* B₅N₄P (Imm2): GFN1-xTB (tight binding) (remark: without LO-TO splitting) highest optical phonon frequency at Γ 1081 1/cm
* Ca2IrCdC (P4/mmm): HSEsol (remark: without LO-TO splitting) highest optical phonon frequency at Γ 755 1/cm
* Se₂Cl (C2/m): DFT (LDA) (remark: without LO-TO splitting) highest optical phonon frequency at Γ 275 1/cm
* Ba₂Sn₃O₈ (barium tin oxide) (C2/m), (001) in-plane biaxial strain of +0.75%: SevenNet-l3i5 (machine-learned potential) (remark: without LO-TO splitting) highest optical phonon frequency at Γ 580 1/cm
* TaCo₂ intermetallic (Cmmm): PET-OMat-S (machine-learned potential) (remark: without LO-TO splitting) highest optical phonon frequency at Γ 263 1/cm
* Ru₃Zn intermetallic (P4/mmm): DFT-HSE06 (remark: without LO-TO splitting) highest optical phonon frequency at Γ 230 1/cm
* B1 indium monoselenide, +3% strain along the [001] axis, no transverse cell relaxation: PET-OMAD-S (machine-learned potential) (remark: without LO-TO splitting) highest optical phonon frequency at Γ 103 1/cm; vs observed: unstrained InSe (γ (3R), R3m): highest zone-centre phonon = 225 cm⁻¹ (single crystal, A1 nonpolar mode, Raman scattering)
* Sc₆Al₂CN (Fm-3m): PET-OMAD-S (machine-learned potential) (remark: without LO-TO splitting) highest optical phonon frequency at Γ 535 1/cm
* InGa2Al3As6 (P3m1): DFT-r2SCAN (remark: without LO-TO splitting) highest optical phonon frequency at Γ 382 1/cm
* CaYSe2 (R-3m): SevenNet-l3i5 (machine-learned potential) (remark: without LO-TO splitting) highest optical phonon frequency at Γ 193 1/cm
* magnesium indium selenide (MgIn₂Se₄) (I-42m), (110) in-plane biaxial strain of -0.8%: DFT-PBEsol (remark: without LO-TO splitting) highest optical phonon frequency at Γ 286 1/cm
* Y₃Ru₂Cu intermetallic (P4/mmm): DFT-PBEsol (remark: without LO-TO splitting) highest optical phonon frequency at Γ 212 1/cm
* In₃GaAsSb₃ (R3m), with the lattice vectors of In₃GaPSb₃: PET-MAD-S 1.6 (machine-learned potential) (remark: without LO-TO splitting) highest optical phonon frequency at Γ 219 1/cm
* SnGeSiO6 (P312): SevenNet-l3i5 (machine-learned potential) (remark: without LO-TO splitting) highest optical phonon frequency at Γ 718 1/cm
* zinc sulphide (ZnS) (R3m), (0001) in-plane biaxial strain of +3%: DFT-r2SCAN (remark: without LO-TO splitting) highest optical phonon frequency at Γ 332 1/cm; vs observed: unstrained ZnS (F-43m): highest zone-centre phonon = 277 cm⁻¹ (Raman scattering at room temperature)
* GaN (P42/mnm): DFT-PBEsol (remark: without LO-TO splitting) highest optical phonon frequency at Γ 730 1/cm; vs observed: GaN (F-43m): highest zone-centre phonon = 552 cm⁻¹
* CuPd₂Sn intermetallic (Fm-3m), with the lattice vectors of HfPd₂Sn: DFT-r2SCAN (remark: without LO-TO splitting) highest optical phonon frequency at Γ 119 1/cm
* InGaN₂ (indium gallium nitride) (P3m1), -3% strain along the [0001] axis, no transverse cell relaxation: GFN1-xTB (tight binding) (remark: without LO-TO splitting) highest optical phonon frequency at Γ 494 1/cm
* Zn₂Cd₂SeTe₃ (C2), with the lattice vectors of Zn₂Cd₂STe₃: MACE-MPA-0 (machine-learned potential) (remark: without LO-TO splitting) highest optical phonon frequency at Γ 199 1/cm
* lanthanum dititanate (La₂Ti₂O₇) (C2/m): DFT-r2SCAN (remark: without LO-TO splitting) highest optical phonon frequency at Γ 846 1/cm
* Sc₃GeTe₂ (Immm): DFT-HSE06 (remark: without LO-TO splitting) highest optical phonon frequency at Γ 252 1/cm
* InB₃Sb₄ (Cm): DFT-r2SCAN (remark: without LO-TO splitting) highest optical phonon frequency at Γ 574 1/cm
* GePTe₃ (R-3), (0001) in-plane biaxial strain of -1.5%: rVV10 (remark: without LO-TO splitting) highest optical phonon frequency at Γ 268 1/cm
* Cd₆Ga₂N (cadmium gallium nitride) (Fm-3m): PET-OMAD-S (machine-learned potential) (remark: without LO-TO splitting) highest optical phonon frequency at Γ 324 1/cm
* Sr₂AlVO₆ (strontium aluminum vanadium oxide) (Fm-3m): DFT-r2SCAN (remark: without LO-TO splitting) highest optical phonon frequency at Γ 813 1/cm
* ZrSn2O6 (P-31m): DFT-PBEsol (remark: without LO-TO splitting) highest optical phonon frequency at Γ 697 1/cm
* KTO (KTaO₃) (R-3): MACE-MPA-0 (machine-learned potential) (remark: without LO-TO splitting) highest optical phonon frequency at Γ 761 1/cm; vs observed: KTaO3 (cubic perovskite, Pm-3m): highest zone-centre phonon = 838 cm⁻¹ (232 K, infrared reflectance)
* Ba3SrPb2S8 (C2): DFT-PBEsol (remark: without LO-TO splitting) highest optical phonon frequency at Γ 301 1/cm
* GaSCl (P21/m), on the lattice of AlSCl: r²SCAN+D3(BJ) (remark: without LO-TO splitting) highest optical phonon frequency at Γ 443 1/cm
* PbScO₂F (P2₁/m): DFT-r2SCAN (remark: without LO-TO splitting) highest optical phonon frequency at Γ 555 1/cm
* ZrVGe (zirconium vanadium germanide) (I4/mmm): PET-OMat-S (machine-learned potential) (remark: without LO-TO splitting) highest optical phonon frequency at Γ 283 1/cm
* Sc7GaN8 (P4/mmm): PET-OMAD-S (machine-learned potential) (remark: without LO-TO splitting) highest optical phonon frequency at Γ 701 1/cm